First-principles data

ordered GeS0.25Se0.25Te0.5 (space group R3m)
functional: PET-OMat-S (machine-learned potential)
mean atomic volume: 29.0 Å^3/atom

Cu2GeSTe2 (space group Imm2), -1.5% uniaxial strain along [001]
functional: HSE06
calculated energy gap: 0.00 eV

FePdOTe (space group P4/nmm), -0.5% uniaxial strain along [110]
functional: MACE-MPA-0 (machine-learned potential)
remark: doubtful: this method may have relaxed the cell to another structure than the given one
lowest zone-centre optic mode frequency (negative when imaginary): 37.10 cm^-1

CuWNi2 (space group P4/mmm)
functional: HSE06
density of electronic states g(E) within roughly 0.2 eV on either side of the Fermi level: 0.334 states/eV per atom
mean magnitude of the group velocity on the Fermi surface: 7.368 10⁵ m/s

HfLi2RbCsSe4 (space group P2)
functional: HSE06
remark: doubtful: it includes the strain energy of another functional's geometry
excess enthalpy over a mechanical mixture of C222 Cs2Li2HfSe4 and C222 Rb2Li2HfSe4: 1.026 meV atom⁻¹

GeSc2Te4 (space group R-3m), +1.5% biaxial strain in the (0001) plane
functional: rVV10
strain energy: 3.234 meV atom⁻¹
average in-plane stress (σxx + σyy)/2 (tensile > 0): 1.129 GPa

ordered Ga0.4Al0.6P0.4Sb0.6 (space group R3m)
functional: LDA
remark: without LO-TO splitting
maximum zone-center phonon frequency (no LO-TO splitting): 385 cm^-1

CaMg2Sb2 (space group P-3m1), at 2 GPa
functional: PBEsol
mean atomic volume: 26.7 Å^3/atom
measured: CaMg2Sb2 (P-3m1) at ambient pressure: volume = 28.51 Å³/atom (diffraction)

Si7C (space group Pmm2), +1.2% uniaxial strain along [010]
functional: SCAN
calculated energy gap: 0.00 eV

ZnHgMgSSe2 (space group Cc)
functional: r2SCAN
mean atomic volume: 24.8 Å^3/atom

Cs2H2SSe (space group Pm), on the lattice of Rb2H2SSe
functional: PBEsol
direction-averaged optical dielectric constant: 3.427
direction-averaged n(0): 1.851

Ga3NiZrHf (space group R3m)
functional: HSE06
calculated energy gap: 0.00 eV